First-principles data

* As3In4N [#156], uniaxial strain ε = +1% along [0001]: PBEsol volume 24.9 Å³/atom
* As2AuCs5 [#166]: B1WC computed band gap 1.54 eV
* CaPb2S3 [#164]: r²SCAN+SOC hole mass (harmonic mean over directions) 0.231 m_e
* F6In2MnZn [#225]: r2SCAN orbital moment of the most magnetic element 0.001 μB, Poisson's ratio (Hill average) 0.370, longitudinal speed of sound in a polycrystal 4.569 km/s, transverse speed of sound in a polycrystal 2.075 km/s, elastic Debye temperature 285.4 K
* C4Cl3CoGeO4 [#146]: rVV10 (remark: without LO-TO splitting) highest zone-center phonon frequency 2082 cm-1
* Ba2O6SrW [#12]: GW (G0W0 from r²SCAN) computed band gap 4.54 eV
* BiCs2Na [#194]: r²SCAN+D4 volume 47.7 Å³/atom
* PtCo5Al6 [Cmmm], at 8 GPa: PBEsol volume 11.4 Å³/atom
* 2H-NbSe2 [P63/mmc], +1.5% uniaxial strain along [1-100]: r²SCAN+SOC density of states within about 0.2 eV of the Fermi level 0.926 states/eV per atom
* AgAl4NiPt2 [#47]: HSE06 formation energy -0.72 eV/atom
* Ta3B4 [Immm], +0.75% uniaxial strain along [001]: r2SCAN lattice constant a 3.133 Å, lattice constant b 3.281 Å, lattice constant c 14.13 Å, density 13.40 g/cm³, mean distance to the nearest neighbour 2.071 Å, shortest distance from B to its first shell of neighbours 1.815 Å; vs experiment: Ta3B4 (Immm): a = 3.133 Å (on the paper's own axes); unstrained Ta3B4 (Nb3B4 type, Immm): density 13.6 g/cm³ (X-ray)
* NbO8TiV2 [#10]: MS-B86bl computed band gap 0.00 eV
* C3Nb4Ti [#194], at 4 GPa: PBEsol+DMFT largest lasting moment of a d shell in the paramagnet 0.347 μB, largest instantaneous moment of a d shell 1.693 μB, mass enhancement of the quasiparticles 1.174
* CoNiGa2 [Pm]: PET-OMat-S (machine-learned potential) volume 12.7 Å³/atom
* YRhZn4 [F-43m]: r2SCAN lattice constant a 7.185 Å, density 8.117 g/cm³, mean distance to the nearest neighbour 2.668 Å
* C5H12Cl2N4OZn [P-1], at 1.5 GPa: PET-OMat-S+D3(BJ) (machine-learned potential) lowest optical phonon at the zone centre (negative if imaginary) 53.54 cm⁻¹
* Cr3Hf2N6Nb [#156]: PBEsol volume 9.8 Å³/atom
* Au3InSb2 [#63], uniaxial strain ε = +2% along [100]: SCAN volume 22.7 Å³/atom
* BeCd3Se2Te2 [#25]: AM05 volume 28.2 Å³/atom
* GeTa2 [#139], in the Ta2Sn lattice: PBEsol elastic constant C13 62.88 GPa, elastic constant C33 246.3 GPa, elastic constant C44 56.98 GPa, Poisson's ratio (Hill average) 0.263, longitudinal speed of sound in a polycrystal 4.014 km/s, transverse speed of sound in a polycrystal 2.277 km/s
* Cu7Si2 [P-3m1], at 12 GPa: r2SCAN volume 11.0 Å³/atom
* Nb3SnTe6 [#182]: BEEF-vdW density of states within about 0.4 eV of the Fermi level 0.522 states/eV per atom
* CCrGaV [#156], ordered P3m1 structure with 17% unlike-atom pairs: PBEsol formation energy -0.40 eV/atom
* La3Mg3PdPt2 [#189]: PBEsol density of states within about 0.2 eV of the Fermi level 0.719 states/eV per atom